DFT results

r2SCAN predicts that Ag₅Al (space group #12) has a shear modulus G of 26.8 GPa, an elastic modulus of 74.3 GPa, a ν of 0.38, a volumetric mass density of 9.28 g/cc, an incompressibility K of 108 GPa and a universal elastic anisotropy (A_U) of 3.2.
r2SCAN gives BaPd₄Si₄ (space group #87) a shear modulus G of 41.3 GPa, an elastic modulus of 111 GPa, a ν of 0.34, a volumetric mass density of 6.81 g/cc, an incompressibility K of 115 GPa and a universal elastic anisotropy (A_U) of 1.6.
r2SCAN gives HfTiMoNi (space group #99) a shear modulus G of 53.3 GPa, an elastic modulus of 144 GPa, a ν of 0.35, a volumetric mass density of 10 g/cc, an incompressibility K of 164 GPa and a universal elastic anisotropy (A_U) of 0.35.
r2SCAN+rVV10 gives MgPTe3 (space group R-3) a shear modulus G of 16.4 GPa, an elastic modulus of 40.3 GPa, a ν of 0.23, a volumetric mass density of 4.85 g/cc, an incompressibility K of 21.2 GPa and a universal elastic anisotropy (A_U) of 1.9.
r2SCAN gives zircon-type CaCrO₄ a shear modulus G of 31.2 GPa, an elastic modulus of 82.8 GPa, a ν of 0.33, a volumetric mass density of 3.17 g/cc, an incompressibility K of 78.2 GPa and a universal elastic anisotropy (A_U) of 4.2. Experiment gives it a density of 3.12 g/cm³ and a bulk modulus of 103.7 GPa (powder, energy-dispersive X-ray diffraction in a diamond anvil cell).
r2SCAN gives Sr₄AlNbO₈ (space group #14) a shear modulus G of 49.4 GPa, an elastic modulus of 127 GPa, a ν of 0.28, a volumetric mass density of 4.87 g/cc, an incompressibility K of 97.7 GPa and a universal elastic anisotropy (A_U) of 0.09.
r2SCAN+rVV10 gives Zn₂SnSe₄ (space group #121) a shear modulus G of 23.0 GPa, an elastic modulus of 58.0 GPa, a ν of 0.26, a volumetric mass density of 5.32 g/cc, an incompressibility K of 40.2 GPa and a universal elastic anisotropy (A_U) of 1.0.
r2SCAN gives Sc₃Hf₄N₈ (space group #12) a shear modulus G of 168 GPa, an elastic modulus of 403 GPa, a ν of 0.20, a volumetric mass density of 8.77 g/cc, an incompressibility K of 220 GPa and a universal elastic anisotropy (A_U) of 0.01.
r2SCAN predicts that Lu₂O₂S (space group #164) has a shear modulus G of 76.3 GPa, an elastic modulus of 193 GPa, a ν of 0.27, a volumetric mass density of 8.95 g/cc, an incompressibility K of 137 GPa and a universal elastic anisotropy (A_U) of 0.15. As measured, it has a density of 8.9 g/cm³.
r2SCAN predicts that ScMgRhPd (space group #216) has a shear modulus G of 27.4 GPa, an elastic modulus of 76.7 GPa, a ν of 0.40, a volumetric mass density of 7.17 g/cc, an incompressibility K of 127 GPa and a universal elastic anisotropy (A_U) of 6.2.
r2SCAN+rVV10 gives SrSiAs₂ (space group #122) a shear modulus G of 23.1 GPa, an elastic modulus of 60.5 GPa, a ν of 0.31, a volumetric mass density of 4.40 g/cc, an incompressibility K of 46.4 GPa and a universal elastic anisotropy (A_U) of 0.92.
r2SCAN predicts that Zr6MnSi2 (space group P-62m) has a shear modulus G of 55.1 GPa, an elastic modulus of 142 GPa, a ν of 0.29, a volumetric mass density of 6.14 g/cc, an incompressibility K of 109 GPa and a universal elastic anisotropy (A_U) of 0.62.
r2SCAN predicts that Sr3Ir2H12 (space group P-3m1) has a shear modulus G of 18.9 GPa, an elastic modulus of 49.5 GPa, a ν of 0.31, a volumetric mass density of 5.52 g/cc, an incompressibility K of 43.8 GPa and a universal elastic anisotropy (A_U) of 1.5.
r2SCAN predicts that La₂Rh₃PdIn₂ (space group #156) has a shear modulus G of 27.9 GPa, an elastic modulus of 74.8 GPa, a ν of 0.34, a volumetric mass density of 9.00 g/cc, an incompressibility K of 77.7 GPa and a universal elastic anisotropy (A_U) of 0.10.
r2SCAN predicts that antiperovskite Gd₃AlC has a shear modulus G of 58.1 GPa, an elastic modulus of 139 GPa, a ν of 0.19, a volumetric mass density of 7.02 g/cc, an incompressibility K of 75.1 GPa and a universal elastic anisotropy (A_U) of 0.01.
r2SCAN predicts that Sc₄AgAu₂Zn (space group #166) has a shear modulus G of 42.0 GPa, an elastic modulus of 111 GPa, a ν of 0.32, a volumetric mass density of 8.06 g/cc, an incompressibility K of 102 GPa and a universal elastic anisotropy (A_U) of 0.82.
r2SCAN gives BaAgB₃S₆ (space group #9) a shear modulus G of 9.7 GPa, an elastic modulus of 25.8 GPa, a ν of 0.34, a volumetric mass density of 3.11 g/cc, an incompressibility K of 20.9 GPa and a universal elastic anisotropy (A_U) of 3.6.
r2SCAN predicts that MnCo₅ (space group #65) has a shear modulus G of 59.2 GPa, an elastic modulus of 160 GPa, a ν of 0.35, a volumetric mass density of 8.55 g/cc, an incompressibility K of 176 GPa and a universal elastic anisotropy (A_U) of 6.5.
r2SCAN gives BaAlGeF (space group #129) a shear modulus G of 31.0 GPa, an elastic modulus of 77.9 GPa, a ν of 0.26, a volumetric mass density of 4.81 g/cc, an incompressibility K of 53.1 GPa and a universal elastic anisotropy (A_U) of 0.17.
r2SCAN predicts that Li₈ThSe₆ (space group #148) has a shear modulus G of 22.7 GPa, an elastic modulus of 56.6 GPa, a ν of 0.25, a volumetric mass density of 4.11 g/cc, an incompressibility K of 37.0 GPa and a universal elastic anisotropy (A_U) of 0.19.
r2SCAN predicts that MgCrB4 (space group I-4m2) has a shear modulus G of 197 GPa, an elastic modulus of 444 GPa, a ν of 0.13, a volumetric mass density of 4.01 g/cc, an incompressibility K of 197 GPa and a universal elastic anisotropy (A_U) of 0.07.
r2SCAN predicts that CaBi₂O₄ (space group #43) has a shear modulus G of 28.2 GPa, an elastic modulus of 76.0 GPa, a ν of 0.35, a volumetric mass density of 7.49 g/cc, an incompressibility K of 82.0 GPa and a universal elastic anisotropy (A_U) of 1.4.
r2SCAN predicts that NH₄NaLi₂(SO₄)₂ (space group #5) has a shear modulus G of 18.7 GPa, an elastic modulus of 47.7 GPa, a ν of 0.27, a volumetric mass density of 2.18 g/cc, an incompressibility K of 34.9 GPa and a universal elastic anisotropy (A_U) of 0.14.
r2SCAN+U predicts that CaMg6NiO8 (space group P4/mmm) has a shear modulus G of 118 GPa, an elastic modulus of 285 GPa, a ν of 0.20, a volumetric mass density of 3.90 g/cc, an incompressibility K of 160 GPa and a universal elastic anisotropy (A_U) of 0.04.
r2SCAN gives LaRh2B2C (space group I4/mmm) a shear modulus G of 62.1 GPa, an elastic modulus of 169 GPa, a ν of 0.36, a volumetric mass density of 8.08 g/cc, an incompressibility K of 198 GPa and a universal elastic anisotropy (A_U) of 1.4.
r2SCAN+rVV10 gives antiperovskite Rb₃AuO (space group #221) a shear modulus G of 11.0 GPa, an elastic modulus of 27.9 GPa, a ν of 0.27, a volumetric mass density of 4.81 g/cc, an incompressibility K of 20.2 GPa and a universal elastic anisotropy (A_U) of 1.2.
r2SCAN+rVV10 predicts that C13H11NSSe (space group P-1) has a shear modulus G of 5.7 GPa, an elastic modulus of 14.9 GPa, a ν of 0.30, a volumetric mass density of 1.72 g/cc, an incompressibility K of 11.5 GPa and a universal elastic anisotropy (A_U) of 5.7.
r2SCAN predicts that Y₃C (space group #166) has a shear modulus G of 28.2 GPa, an elastic modulus of 71.8 GPa, a ν of 0.27, a volumetric mass density of 4.44 g/cc, an incompressibility K of 51.6 GPa and a universal elastic anisotropy (A_U) of 2.7.
r2SCAN+U gives AgNi(SO₄)₂ (space group #2) a shear modulus G of 25.5 GPa, an elastic modulus of 59.7 GPa, a ν of 0.17, a volumetric mass density of 3.97 g/cc, an incompressibility K of 23.2 GPa and a universal elastic anisotropy (A_U) of 3.4.
r2SCAN+U gives ZnNi₂WO₆ (space group #146) a shear modulus G of 52.6 GPa, an elastic modulus of 138 GPa, a ν of 0.31, a volumetric mass density of 7.27 g/cc, an incompressibility K of 122 GPa and a universal elastic anisotropy (A_U) of 1.5.
r2SCAN gives La₁₂Ni₆Zn (space group #204) a shear modulus G of 13.2 GPa, an elastic modulus of 35.5 GPa, a ν of 0.34, a volumetric mass density of 6.61 g/cc, an incompressibility K of 38.1 GPa and a universal elastic anisotropy (A_U) of 0.24.
r2SCAN gives calcium-intercalated graphite (CaC₆) a shear modulus G of 112 GPa, an elastic modulus of 276 GPa, a ν of 0.23, a volumetric mass density of 2.57 g/cc, an incompressibility K of 121 GPa and a universal elastic anisotropy (A_U) of 14. Experiment gives it a bulk modulus of 119 GPa (rhombohedral, 300 K, synchrotron x-ray diffraction in diamond-anvil cell).